DFT results

r2SCAN meta-GGA predicts that ScHf₄C₃N₂ (R3̄m, no. 166) has a mean atomic volume of 12 Å3/atom.
DFT-LDA gives Y₃InN₂ (P6₃/mmc, no. 194) a mean atomic volume of 18 Å3/atom.
r2SCAN meta-GGA predicts that Tb₇CoI₁₂ (R3̄, no. 148) has a mean atomic volume of 38 Å3/atom.
r2SCAN meta-GGA gives TiV2C3 (C2/m) a mean atomic volume of 9 Å3/atom.
vdW-DF-cx predicts that monoclinic NbTe2 (C2/m) has a mean atomic volume of 26 Å3/atom. When NbTe2 (C2/m) is measured, the volume is 26.20 Å³/atom (diffraction).
r²SCAN+U gives brannerite-type ZnV2O6 (C2/m) a mean atomic volume of 11 Å3/atom. Experimentally, ZnV2O6 (C2) has a volume of 11.07 Å³/atom (diffraction).
r2SCAN meta-GGA predicts that Cd16Be7MoO24 (Pm) has a mean atomic volume of 13 Å3/atom.
r²SCAN+rVV10 predicts that Cu₂Sn (P4/nmm, no. 129) has a mean atomic volume of 15 Å3/atom.
r2SCAN meta-GGA gives ScCuGe (P6₃mc, no. 186) a mean atomic volume of 16 Å3/atom.
r²SCAN+U+rVV10 gives CuMn₂O₆ (P3̄1m, no. 162) a mean atomic volume of 9 Å3/atom.
r2SCAN meta-GGA gives MoBe (Cmcm, no. 63) a mean atomic volume of 12 Å3/atom.
HSE06+D3 predicts that In₂SnSe (I4̄2d, no. 122) has a mean atomic volume of 32 Å3/atom.